Ca$_{2}$LaTaO$_{6}$ [P2$_{1}$], temperature: 300 by Boltzmann equation in PET-MAD, on a structure that the potential relaxed and DFT didn't => mean LTC at room temperature (phonon Boltzmann equation, machine-learned force field) 1.71 W/m-K, largest principal value of the lattice thermal conductivity tensor at room temperature (machine learning interatomic potential, phonon BTE) 1.90 W/m-K, lowest directional lattice thermal conductivity at room temperature from the Boltzmann transport equation with a machine-learning interatomic potential 1.57 W/m-K, highest-to-lowest directional ratio of lattice thermal conductivity κ$_{l}$ at room temperature obtained by solving the BTE with a machine learning potential (MLP) 1.21, directionally averaged lattice thermal conductivity κ$_{L}$ of the isotopically pure crystal at room temperature from the phonon BTE with an ML potential 1.71 W/m-K, fractional contribution of the wave-like channel to κ$_{ph}$ at room temperature from the BTE using a machine-learning potential (MLP) 35.02 %
NiPd4O5 [C2/c], temperature: 300 by Boltzmann equation in PET-OMat, on a structure that the potential relaxed and DFT didn't => mean LTC at room temperature (phonon Boltzmann equation, machine-learned force field) 39.16 W/m-K, largest principal value of the lattice thermal conductivity tensor at room temperature (machine learning interatomic potential, phonon BTE) 42.42 W/m-K, lowest directional lattice thermal conductivity at room temperature from the Boltzmann transport equation with a machine-learning interatomic potential 37.01 W/m-K, highest-to-lowest directional ratio of lattice thermal conductivity κ$_{l}$ at room temperature obtained by solving the BTE with a machine learning potential (MLP) 1.15, directionally averaged lattice thermal conductivity κ$_{L}$ of the isotopically pure crystal at room temperature from the phonon BTE with an ML potential 42.62 W/m-K, mean frequency-normalised phonon linewidth at room temperature from MLIP-based Boltzmann transport 0.49 %
Rb$_{2}$NaTlZn$_{6}$O$_{8}$ [P2$_{1}$], temperature: 300 by Boltzmann equation in PET-MAD, on a structure that the potential relaxed and DFT didn't => mean LTC at room temperature (phonon Boltzmann equation, machine-learned force field) 1.04 W/m-K, largest principal value of the lattice thermal conductivity tensor at room temperature (machine learning interatomic potential, phonon BTE) 1.29 W/m-K, lowest directional lattice thermal conductivity at room temperature from the Boltzmann transport equation with a machine-learning interatomic potential 0.81 W/m-K, highest-to-lowest directional ratio of lattice thermal conductivity κ$_{l}$ at room temperature obtained by solving the BTE with a machine learning potential (MLP) 1.59, directionally averaged lattice thermal conductivity κ$_{L}$ of the isotopically pure crystal at room temperature from the phonon BTE with an ML potential 1.05 W/m-K, mean frequency-normalised phonon linewidth at room temperature from MLIP-based Boltzmann transport 3.81 %
ScAsO$_{4}$ [I4$_{1}$/amd], temperature: 300 by Boltzmann equation in PET-MAD, on a structure that the potential relaxed and DFT didn't => mean LTC at room temperature (phonon Boltzmann equation, machine-learned force field) 10.73 W/m-K, largest principal value of the lattice thermal conductivity tensor at room temperature (machine learning interatomic potential, phonon BTE) 13.49 W/m-K, lowest directional lattice thermal conductivity at room temperature from the Boltzmann transport equation with a machine-learning interatomic potential 9.35 W/m-K, highest-to-lowest directional ratio of lattice thermal conductivity κ$_{l}$ at room temperature obtained by solving the BTE with a machine learning potential (MLP) 1.44, directionally averaged lattice thermal conductivity κ$_{L}$ of the isotopically pure crystal at room temperature from the phonon BTE with an ML potential 10.75 W/m-K, mean frequency-normalised phonon linewidth at room temperature from MLIP-based Boltzmann transport 1.50 %
ZnAs [Pbca], temperature: 300 by Boltzmann equation in PET-MAD, on a structure that the potential relaxed and DFT didn't => mean LTC at room temperature (phonon Boltzmann equation, machine-learned force field) 3.34 W/m-K, largest principal value of the lattice thermal conductivity tensor at room temperature (machine learning interatomic potential, phonon BTE) 3.61 W/m-K, lowest directional lattice thermal conductivity at room temperature from the Boltzmann transport equation with a machine-learning interatomic potential 2.90 W/m-K, highest-to-lowest directional ratio of lattice thermal conductivity κ$_{l}$ at room temperature obtained by solving the BTE with a machine learning potential (MLP) 1.24, directionally averaged lattice thermal conductivity κ$_{L}$ of the isotopically pure crystal at room temperature from the phonon BTE with an ML potential 3.35 W/m-K, mean frequency-normalised phonon linewidth at room temperature from MLIP-based Boltzmann transport 3.77 % [experiment: thermal conductivity = 2 W/(m K) (295 K, total conductivity measured at 2-400 K)]
rutile SnO$_{2}$, temperature: 300, grain: 20 by Boltzmann equation in PET-MAD, on a structure that the potential relaxed and DFT didn't => mean LTC at room temperature (phonon Boltzmann equation, machine-learned force field) 44.87 W/m-K, largest principal value of the lattice thermal conductivity tensor at room temperature (machine learning interatomic potential, phonon BTE) 59.52 W/m-K, lowest directional lattice thermal conductivity at room temperature from the Boltzmann transport equation with a machine-learning interatomic potential 37.55 W/m-K, highest-to-lowest directional ratio of lattice thermal conductivity κ$_{l}$ at room temperature obtained by solving the BTE with a machine learning potential (MLP) 1.58, directionally averaged lattice thermal conductivity κ$_{L}$ of the isotopically pure crystal at room temperature from the phonon BTE with an ML potential 47.57 W/m-K, mean frequency-normalised phonon linewidth at room temperature from MLIP-based Boltzmann transport 0.67 % [experiment: thermal conductivity = 0.311 W/(cm K), or 31.1 W/(m K) (ceramic, 315 K, 98 wt% SnO2, bulk density 6.5 g/cm3)]
KVO$_{2}$ [R-3m], temperature: 300 by Boltzmann equation in PET-OMat, on a structure that the potential relaxed and DFT didn't => mean LTC at room temperature (phonon Boltzmann equation, machine-learned force field) 5.49 W/m-K, largest principal value of the lattice thermal conductivity tensor at room temperature (machine learning interatomic potential, phonon BTE) 5.90 W/m-K, lowest directional lattice thermal conductivity at room temperature from the Boltzmann transport equation with a machine-learning interatomic potential 4.66 W/m-K, highest-to-lowest directional ratio of lattice thermal conductivity κ$_{l}$ at room temperature obtained by solving the BTE with a machine learning potential (MLP) 1.27, directionally averaged lattice thermal conductivity κ$_{L}$ of the isotopically pure crystal at room temperature from the phonon BTE with an ML potential 5.51 W/m-K, mean frequency-normalised phonon linewidth at room temperature from MLIP-based Boltzmann transport 4.26 %
AgCuInGaTe$_{4}$ [I-4], temperature: 300 by Boltzmann equation in PET-MAD, on a structure that the potential relaxed and DFT didn't => mean LTC at room temperature (phonon Boltzmann equation, machine-learned force field) 3.52 W/m-K, largest principal value of the lattice thermal conductivity tensor at room temperature (machine learning interatomic potential, phonon BTE) 3.61 W/m-K, lowest directional lattice thermal conductivity at room temperature from the Boltzmann transport equation with a machine-learning interatomic potential 3.35 W/m-K, highest-to-lowest directional ratio of lattice thermal conductivity κ$_{l}$ at room temperature obtained by solving the BTE with a machine learning potential (MLP) 1.08, directionally averaged lattice thermal conductivity κ$_{L}$ of the isotopically pure crystal at room temperature from the phonon BTE with an ML potential 3.55 W/m-K, mean frequency-normalised phonon linewidth at room temperature from MLIP-based Boltzmann transport 2.10 %
TlSr$_{2}$LaHf$_{4}$O$_{12}$ [Pm], temperature: 300 by Boltzmann equation in PET-MAD, on a structure that the potential relaxed and DFT didn't => mean LTC at room temperature (phonon Boltzmann equation, machine-learned force field) 2.40 W/m-K, largest principal value of the lattice thermal conductivity tensor at room temperature (machine learning interatomic potential, phonon BTE) 2.53 W/m-K, lowest directional lattice thermal conductivity at room temperature from the Boltzmann transport equation with a machine-learning interatomic potential 2.32 W/m-K, highest-to-lowest directional ratio of lattice thermal conductivity κ$_{l}$ at room temperature obtained by solving the BTE with a machine learning potential (MLP) 1.09, directionally averaged lattice thermal conductivity κ$_{L}$ of the isotopically pure crystal at room temperature from the phonon BTE with an ML potential 2.40 W/m-K, mean frequency-normalised phonon linewidth at room temperature from MLIP-based Boltzmann transport 3.32 %
K$_{3}$CuO$_{3}$ [P-1], temperature: 300 by Boltzmann equation in PET-MAD, on a structure that the potential relaxed and DFT didn't => mean LTC at room temperature (phonon Boltzmann equation, machine-learned force field) 1.46 W/m-K, largest principal value of the lattice thermal conductivity tensor at room temperature (machine learning interatomic potential, phonon BTE) 1.99 W/m-K, lowest directional lattice thermal conductivity at room temperature from the Boltzmann transport equation with a machine-learning interatomic potential 1.09 W/m-K, highest-to-lowest directional ratio of lattice thermal conductivity κ$_{l}$ at room temperature obtained by solving the BTE with a machine learning potential (MLP) 1.82, directionally averaged lattice thermal conductivity κ$_{L}$ of the isotopically pure crystal at room temperature from the phonon BTE with an ML potential 1.46 W/m-K, mean frequency-normalised phonon linewidth at room temperature from MLIP-based Boltzmann transport 4.90 %
CuPd$_{3}$O$_{4}$ [Pmna], temperature: 300 by Boltzmann equation in PET-MAD, on a structure that the potential relaxed and DFT didn't => mean LTC at room temperature (phonon Boltzmann equation, machine-learned force field) 36.92 W/m-K, largest principal value of the lattice thermal conductivity tensor at room temperature (machine learning interatomic potential, phonon BTE) 40.79 W/m-K, lowest directional lattice thermal conductivity at room temperature from the Boltzmann transport equation with a machine-learning interatomic potential 31.31 W/m-K, highest-to-lowest directional ratio of lattice thermal conductivity κ$_{l}$ at room temperature obtained by solving the BTE with a machine learning potential (MLP) 1.30, directionally averaged lattice thermal conductivity κ$_{L}$ of the isotopically pure crystal at room temperature from the phonon BTE with an ML potential 39.14 W/m-K, mean frequency-normalised phonon linewidth at room temperature from MLIP-based Boltzmann transport 0.69 %
GaTe [P6$_{3}$/mmc], temperature: 300, grain: 50 by Boltzmann equation in PET-MAD, on a structure that the potential relaxed and DFT didn't => mean LTC at room temperature (phonon Boltzmann equation, machine-learned force field) 16.08 W/m-K, largest principal value of the lattice thermal conductivity tensor at room temperature (machine learning interatomic potential, phonon BTE) 23.34 W/m-K, lowest directional lattice thermal conductivity at room temperature from the Boltzmann transport equation with a machine-learning interatomic potential 1.57 W/m-K, highest-to-lowest directional ratio of lattice thermal conductivity κ$_{l}$ at room temperature obtained by solving the BTE with a machine learning potential (MLP) 14.85, directionally averaged lattice thermal conductivity κ$_{L}$ of the isotopically pure crystal at room temperature from the phonon BTE with an ML potential 16.83 W/m-K, mean frequency-normalised phonon linewidth at room temperature from MLIP-based Boltzmann transport 0.63 % [experiment: GaTe (C2/m): thermal conductivity = 8 W/(m K) (single crystal, 300 K, laser flash)]
KHf$_{2}$Ni$_{2}$BiSb$_{2}$ [P3m1], temperature: 300 by Boltzmann equation in PET-MAD, on a structure that the potential relaxed and DFT didn't => mean LTC at room temperature (phonon Boltzmann equation, machine-learned force field) 3.43 W/m-K, largest principal value of the lattice thermal conductivity tensor at room temperature (machine learning interatomic potential, phonon BTE) 4.74 W/m-K, lowest directional lattice thermal conductivity at room temperature from the Boltzmann transport equation with a machine-learning interatomic potential 0.81 W/m-K, highest-to-lowest directional ratio of lattice thermal conductivity κ$_{l}$ at room temperature obtained by solving the BTE with a machine learning potential (MLP) 5.87, directionally averaged lattice thermal conductivity κ$_{L}$ of the isotopically pure crystal at room temperature from the phonon BTE with an ML potential 3.46 W/m-K, mean frequency-normalised phonon linewidth at room temperature from MLIP-based Boltzmann transport 1.00 %
CuAlSi$_{2}$As$_{4}$ [I-4], temperature: 300 by Boltzmann equation in PET-MAD, on a structure that the potential relaxed and DFT didn't => mean LTC at room temperature (phonon Boltzmann equation, machine-learned force field) 22.75 W/m-K, largest principal value of the lattice thermal conductivity tensor at room temperature (machine learning interatomic potential, phonon BTE) 23.59 W/m-K, lowest directional lattice thermal conductivity at room temperature from the Boltzmann transport equation with a machine-learning interatomic potential 21.07 W/m-K, highest-to-lowest directional ratio of lattice thermal conductivity κ$_{l}$ at room temperature obtained by solving the BTE with a machine learning potential (MLP) 1.12, directionally averaged lattice thermal conductivity κ$_{L}$ of the isotopically pure crystal at room temperature from the phonon BTE with an ML potential 23.02 W/m-K, mean frequency-normalised phonon linewidth at room temperature from MLIP-based Boltzmann transport 0.62 %
Zn$_{2}$Pt$_{3}$O$_{8}$ [R-3m], temperature: 300 by Boltzmann equation in PET-MAD, on a structure that the potential relaxed and DFT didn't => mean LTC at room temperature (phonon Boltzmann equation, machine-learned force field) 23.10 W/m-K, largest principal value of the lattice thermal conductivity tensor at room temperature (machine learning interatomic potential, phonon BTE) 31.23 W/m-K, lowest directional lattice thermal conductivity at room temperature from the Boltzmann transport equation with a machine-learning interatomic potential 6.85 W/m-K, highest-to-lowest directional ratio of lattice thermal conductivity κ$_{l}$ at room temperature obtained by solving the BTE with a machine learning potential (MLP) 4.56, directionally averaged lattice thermal conductivity κ$_{L}$ of the isotopically pure crystal at room temperature from the phonon BTE with an ML potential 23.56 W/m-K, mean frequency-normalised phonon linewidth at room temperature from MLIP-based Boltzmann transport 1.49 %
AgSr$_{2}$LaHf$_{2}$Zr$_{2}$O$_{12}$ [P1], temperature: 300 by Boltzmann equation in PET-MAD, on a structure that the potential relaxed and DFT didn't => mean LTC at room temperature (phonon Boltzmann equation, machine-learned force field) 1.94 W/m-K, largest principal value of the lattice thermal conductivity tensor at room temperature (machine learning interatomic potential, phonon BTE) 2.03 W/m-K, lowest directional lattice thermal conductivity at room temperature from the Boltzmann transport equation with a machine-learning interatomic potential 1.81 W/m-K, highest-to-lowest directional ratio of lattice thermal conductivity κ$_{l}$ at room temperature obtained by solving the BTE with a machine learning potential (MLP) 1.12, directionally averaged lattice thermal conductivity κ$_{L}$ of the isotopically pure crystal at room temperature from the phonon BTE with an ML potential 1.94 W/m-K, mean frequency-normalised phonon linewidth at room temperature from MLIP-based Boltzmann transport 3.57 %
SnGeSi2 [I-42d], temperature: 300 by Boltzmann equation in PET-MAD, on a structure that the potential relaxed and DFT didn't => mean LTC at room temperature (phonon Boltzmann equation, machine-learned force field) 45.86 W/m-K, largest principal value of the lattice thermal conductivity tensor at room temperature (machine learning interatomic potential, phonon BTE) 47.50 W/m-K, lowest directional lattice thermal conductivity at room temperature from the Boltzmann transport equation with a machine-learning interatomic potential 42.57 W/m-K, highest-to-lowest directional ratio of lattice thermal conductivity κ$_{l}$ at room temperature obtained by solving the BTE with a machine learning potential (MLP) 1.12, directionally averaged lattice thermal conductivity κ$_{L}$ of the isotopically pure crystal at room temperature from the phonon BTE with an ML potential 55.09 W/m-K, mean frequency-normalised phonon linewidth at room temperature from MLIP-based Boltzmann transport 0.22 %
ZrGeO$_{4}$ [I4$_{1}$/amd], temperature: 300 by Boltzmann equation in PET-MAD, on a structure that the potential relaxed and DFT didn't => mean LTC at room temperature (phonon Boltzmann equation, machine-learned force field) 16.11 W/m-K, largest principal value of the lattice thermal conductivity tensor at room temperature (machine learning interatomic potential, phonon BTE) 19.80 W/m-K, lowest directional lattice thermal conductivity at room temperature from the Boltzmann transport equation with a machine-learning interatomic potential 14.27 W/m-K, highest-to-lowest directional ratio of lattice thermal conductivity κ$_{l}$ at room temperature obtained by solving the BTE with a machine learning potential (MLP) 1.39, directionally averaged lattice thermal conductivity κ$_{L}$ of the isotopically pure crystal at room temperature from the phonon BTE with an ML potential 16.43 W/m-K, mean frequency-normalised phonon linewidth at room temperature from MLIP-based Boltzmann transport 1.18 %
Ga$_{5}$Sb$_{4}$P [P2$_{1}$], temperature: 300 by Boltzmann equation in PET-MAD, on a structure that the potential relaxed and DFT didn't => mean LTC at room temperature (phonon Boltzmann equation, machine-learned force field) 13.81 W/m-K, largest principal value of the lattice thermal conductivity tensor at room temperature (machine learning interatomic potential, phonon BTE) 14.25 W/m-K, lowest directional lattice thermal conductivity at room temperature from the Boltzmann transport equation with a machine-learning interatomic potential 13.29 W/m-K, highest-to-lowest directional ratio of lattice thermal conductivity κ$_{l}$ at room temperature obtained by solving the BTE with a machine learning potential (MLP) 1.07, directionally averaged lattice thermal conductivity κ$_{L}$ of the isotopically pure crystal at room temperature from the phonon BTE with an ML potential 13.99 W/m-K, mean frequency-normalised phonon linewidth at room temperature from MLIP-based Boltzmann transport 0.48 %
LaIr$_{4}$Sn$_{2}$GeSb$_{9}$ [P1], temperature: 300 by Boltzmann equation in PET-MAD, on a structure that the potential relaxed and DFT didn't => mean LTC at room temperature (phonon Boltzmann equation, machine-learned force field) 1.95 W/m-K, largest principal value of the lattice thermal conductivity tensor at room temperature (machine learning interatomic potential, phonon BTE) 2.08 W/m-K, lowest directional lattice thermal conductivity at room temperature from the Boltzmann transport equation with a machine-learning interatomic potential 1.73 W/m-K, highest-to-lowest directional ratio of lattice thermal conductivity κ$_{l}$ at room temperature obtained by solving the BTE with a machine learning potential (MLP) 1.20, directionally averaged lattice thermal conductivity κ$_{L}$ of the isotopically pure crystal at room temperature from the phonon BTE with an ML potential 1.96 W/m-K, mean frequency-normalised phonon linewidth at room temperature from MLIP-based Boltzmann transport 1.12 %
CaSn$_{4}$Te$_{5}$ [I4/m], temperature: 300 by Boltzmann equation in PET-MAD, on a structure that the potential relaxed and DFT didn't => mean LTC at room temperature (phonon Boltzmann equation, machine-learned force field) 1.46 W/m-K, largest principal value of the lattice thermal conductivity tensor at room temperature (machine learning interatomic potential, phonon BTE) 1.91 W/m-K, lowest directional lattice thermal conductivity at room temperature from the Boltzmann transport equation with a machine-learning interatomic potential 1.24 W/m-K, highest-to-lowest directional ratio of lattice thermal conductivity κ$_{l}$ at room temperature obtained by solving the BTE with a machine learning potential (MLP) 1.54, directionally averaged lattice thermal conductivity κ$_{L}$ of the isotopically pure crystal at room temperature from the phonon BTE with an ML potential 1.47 W/m-K, mean frequency-normalised phonon linewidth at room temperature from MLIP-based Boltzmann transport 7.06 %
BeAlAsTe [R3m], temperature: 300 by Boltzmann equation in PET-MAD, on a structure that the potential relaxed and DFT didn't => mean LTC at room temperature (phonon Boltzmann equation, machine-learned force field) 53.82 W/m-K, largest principal value of the lattice thermal conductivity tensor at room temperature (machine learning interatomic potential, phonon BTE) 57.53 W/m-K, lowest directional lattice thermal conductivity at room temperature from the Boltzmann transport equation with a machine-learning interatomic potential 46.38 W/m-K, highest-to-lowest directional ratio of lattice thermal conductivity κ$_{l}$ at room temperature obtained by solving the BTE with a machine learning potential (MLP) 1.24, directionally averaged lattice thermal conductivity κ$_{L}$ of the isotopically pure crystal at room temperature from the phonon BTE with an ML potential 62.38 W/m-K, mean frequency-normalised phonon linewidth at room temperature from MLIP-based Boltzmann transport 0.34 %
Mg2CdSb2 [P42/nmc], temperature: 300 by Boltzmann equation in PET-MAD, on a structure that the potential relaxed and DFT didn't => mean LTC at room temperature (phonon Boltzmann equation, machine-learned force field) 1.00 W/m-K, largest principal value of the lattice thermal conductivity tensor at room temperature (machine learning interatomic potential, phonon BTE) 1.08 W/m-K, lowest directional lattice thermal conductivity at room temperature from the Boltzmann transport equation with a machine-learning interatomic potential 0.84 W/m-K, highest-to-lowest directional ratio of lattice thermal conductivity κ$_{l}$ at room temperature obtained by solving the BTE with a machine learning potential (MLP) 1.28, directionally averaged lattice thermal conductivity κ$_{L}$ of the isotopically pure crystal at room temperature from the phonon BTE with an ML potential 1.00 W/m-K, mean frequency-normalised phonon linewidth at room temperature from MLIP-based Boltzmann transport 3.60 %
NaNb2Co2BiSb2 [P3m1], temperature: 300 by Boltzmann equation in PET-MAD, on a structure that the potential relaxed and DFT didn't => mean LTC at room temperature (phonon Boltzmann equation, machine-learned force field) 3.12 W/m-K, largest principal value of the lattice thermal conductivity tensor at room temperature (machine learning interatomic potential, phonon BTE) 4.38 W/m-K, lowest directional lattice thermal conductivity at room temperature from the Boltzmann transport equation with a machine-learning interatomic potential 0.61 W/m-K, highest-to-lowest directional ratio of lattice thermal conductivity κ$_{l}$ at room temperature obtained by solving the BTE with a machine learning potential (MLP) 7.23, directionally averaged lattice thermal conductivity κ$_{L}$ of the isotopically pure crystal at room temperature from the phonon BTE with an ML potential 3.13 W/m-K, mean frequency-normalised phonon linewidth at room temperature from MLIP-based Boltzmann transport 1.60 %